crystal  symmetry  functional  bulk modulus K [GPa]  observed
siderite (FeCO3)  No. 167  BEEF-vdW  96  bulk modulus = 117 GPa (calcite structure, powder, 300 K, high-pressure XRD)
rock salt PbTe  -  B3LYP  36  bulk modulus = 41 GPa (cubic, 293 K, polycrystal average from single-crystal data)
rock salt SrSe  -  DFT-LDA  50  bulk modulus = 46.7 GPa (298 K, isothermal)
Zr2SnC MAX phase  P63/mmc  RPBE  122  -
scheelite-type CaMoO4  -  B3LYP  75  bulk modulus = 81.5 GPa (scheelite, 298 K, isothermal, K' fixed at 4, high-pressure X-ray diffraction)
Rb2CuCl4  Cmce  rev-vdW-DF2, Reuss's bound, as under hydrostatic pressure  17  -
hexagonal close-packed Re  -  HSE  406  bulk modulus = 372 GPa (hcp, earlier compression experiment)
kagome-staircase Ni3V2O8  -  vdW-DF2  118  bulk modulus = 139 GPa (orthorhombic kagome staircase, 300 K, high-pressure synchrotron powder XRD)